DFT results

DFT-HSE06 predicts that ZnAc$_2$O$_4$ (I4/mmm, #139) has a formation energy per atom of -2.83 eV per atom. DSH gives Ba$_5$Te$_3$SSe (Cm, #8) (shear strain of +5.4% between the [001] and [010] directions) a calculated minimum vertical band gap of 3.067 eV. DFT-r2SCAN predicts that AlPbO$_3$ (P$\bar{3}$1m, #162) (with the lattice vectors of AlGeO$_3$) has an average distance from each atom to its closest neighbor of 1.852 Å and a ⟨d$_{NN}$⟩ (Pb site, 3-fold coordination) of 1.996 Å. DFT-PBEsol gives NaYOsH$_6$ (F$\bar{4}$3m, #216) a ν$_H$ of 0.234, a longitudinal sound speed in the polycrystalline material of 4.759 km s⁻¹, a speed of sound (shear waves, polycrystal) of 2.804 km s⁻¹ and a θ$_D$^el of 437.9 K. vdW-DF-cx predicts that face-centered cubic Ir (under uniaxial strain of +1.6% in the [110] direction) has a N(E) within ~0.2 eV of E$_F$ of 0.944 states/eV per atom, an average v$_F$ of 7.670 10⁵ m/s, a direction-averaged Drude plasma frequency of 10.51 eV, a direction-averaged ρλ of 3.710 10⁻¹⁶ Ω m², a strain energy of 6.438 meV per atom and a uniaxial stress σ (positive in tension) of 9.031 GPa. Measurements on Ir (Fm-3m) find a product of resistivity and mean free path of 3.8 10⁻¹⁶ Ω m² (film, 295 K, by Fuchs' model, Fuchs-Sondheimer fit of resistivity against thickness). DFT-r2SCAN gives Sc$_2$AlN$_3$ (P$\bar{3}$m1, #164) (under biaxial strain of +0.8% in the (0001) plane) a (0001) out-of-plane strain of -0.295 %. MGGAC predicts that ZnCN$_2$ (R$\bar{3}$m, #166) (remark: doubtful) has an electron band mass of 0.66 m₀. LAK predicts that HfMoS$_4$ (Pm, #6) (remark: doubtful: it includes the strain energy of another functional's geometry) has a formation energy per atom of -1.13 eV per atom. PET-OMAD-S (machine-learned potential) predicts that B2 VRu (Pm-3m) (-3% biaxial strain in the (111) plane, other dimensions held) has a strain energy of 45.83 meV per atom and a mean in-plane stress σ$_∥$ (positive = tensile) of -20.10 GPa. MACE-MPA-0 (machine-learned potential) predicts that Ba$_2$SrInN (P4/mmm, #123) has a formation energy per atom of -0.38 eV per atom. DFT-r2SCAN predicts that TiIn (P2$_1$/m, #11) has a ⟨d$_{NN}$⟩ (Ti site, 12-fold coordination) of 2.993 Å. optPBE-vdW gives CaSn$_2$ (P$\bar{3}$m1, #164) (+4.5% strain along [11$\bar{2}$0], no Poisson relaxation) a lowest optical-branch frequency at the BZ center (negative for an imaginary mode) of 104.7 cm^-1. HISS gives CaMgAu$_2$ (P4/mmm, #123) (shear strain of +1.2% between the [100] and [001] directions) a calculated bandgap of 0.00 eV. DFT (LDA) predicts that TiIrRhIn (I$\bar{4}$m2, #119) has a calculated bandgap of 0.00 eV. PBEsol+DMFT gives YMn2GeSi (I4mm) a largest long-lived d-shell local moment in the paramagnetic state of 1.983 μB and a largest equal-time local magnetic moment of any d shell of 2.640 μB. optPBE-vdW gives YRu$_2$Cu$_2$C (P4/mmm, #123) a formation energy per atom of -0.12 eV per atom.